First-principles data

Task: estimate the LMBJ result for LuScTa$_{2}$O$_{8}$ (C2).
Answer: calculated band gap 5.1 eV

Q: What does DFT-HSE06 give for CdHg$_{3}$Zn$_{4}$Se$_{8}$ (P3m1)?
A: The calculated band gap is 0.7 eV.

Task: estimate the PBEsol+D3 result for Cs$_{2}$Ga$_{2}$As$_{2}$O (C2/m) (applied [100]–[010] shear of +6.75%).
Answer: calculated band gap 0.9 eV

Task: estimate the AM05 result for Rb$_{2}$HfBr$_{4}$I$_{2}$ (C2/m).
Answer: calculated band gap 2.9 eV

Task: estimate the PBEsol0 result for MgZrN2 (R-3m) (-1% biaxial strain in the (0001) plane).
Answer: calculated band gap 2.6 eV

Q: What does r2SCAN+SOC give for Ag$_{3}$Al (R$\bar{3}$m)?
A: The calculated band gap is 0.0 eV.

Q: What does DFT-HSE06 give for CsLiSnBr$_{2}$Cl$_{4}$ (C2)?
A: The calculated band gap is 3.9 eV.

Q: What does MVS give for LaPbO$_{2}$Cl (I4mm)?
A: The calculated band gap is 3.8 eV.

Task: estimate the TASK result for HfTiSi2O8 (I-4m2).
Answer: calculated band gap 3.3 eV

Task: estimate the SCAN0 result for Ga$_{2}$B$_{3}$P$_{5}$ (Imm2).
Answer: calculated band gap 1.7 eV

Experiment gives MgAl2S4 (Pnma) an optical gap of 4.33 eV (at 13 K, by optical absorption, on a single crystal).
Task: estimate the r2SCAN+D3(BJ) result for MgAl2S4 (R-3m).
Answer: calculated band gap 2.5 eV

In experiments on CdZn3O4 (alloy, P63mc), the band gap is 2.46 eV (film, near-band-edge luminescence).
Task: estimate the HLE17 result for CdZn3O4 (P-43m) (on the lattice of MgZn3O4).
Answer: calculated band gap 1.9 eV

Task: estimate the DFT-PBEsol result for BaZrN$_{2}$O$_{8}$ (P$\bar{3}$m1).
Answer: calculated band gap 2.9 eV

Q: What does r2SCAN+D3(BJ)-ATM give for Cu$_{2}$InGaSe$_{4}$ (I$\bar{4}$) (-1% uniaxial deformation along [110])?
A: The calculated band gap is 0.4 eV.

Task: estimate the DFT-HSE06 result for Be$_{2}$SbN$_{3}$ (Cmc2$_{1}$) (10 GPa).
Answer: calculated band gap 3.4 eV

Q: What does r2SCAN+rVV10 give for Ni$_{2}$PtAg$_{3}$Bi$_{6}$ (R$\bar{3}$)?
A: The calculated band gap is 0.0 eV.

Task: estimate the evGW0@PBEsol result for InAlGa2O6 (Cm).
Answer: calculated band gap 4.4 eV

Q: What does r2SCAN+SOC give for ordered Sr$_{0.5}$Ca$_{0.5}$F$_{2}$ (Cmmm)?
A: The calculated band gap is 7.2 eV.

Q: What does DFT-HSE06 give for OsRuSe$_{4}$ (P2$_{1}$/c)?
A: The calculated band gap is 0.8 eV.

Q: What does evGW0@r2SCAN give for BeAlSiPN2 (Cc)?
A: The calculated band gap is 2.7 eV.

Q: What does vdW-DF-cx give for ordered Ta$_{0.5}$Nb$_{0.5}$Te (P$\bar{6}$2m)?
A: The calculated band gap is 0.0 eV.

Measurements on BP (F-43m) find a band gap of 2.0 eV (298 K).
Task: estimate the HISS result for wurtzite BP (P6$_{3}$mc).
Answer: calculated band gap 2.1 eV

Q: What does DFT-r2SCAN give for ordered Ga$_{0.5}$Al$_{0.5}$N (Cm) (+2.25% uniaxial deformation along [100])?
A: The calculated band gap is 3.3 eV.

Task: estimate the LC-ωPBE result for Ga$_{2}$TaSbO$_{8}$ (Cmmm).
Answer: calculated band gap 9.2 eV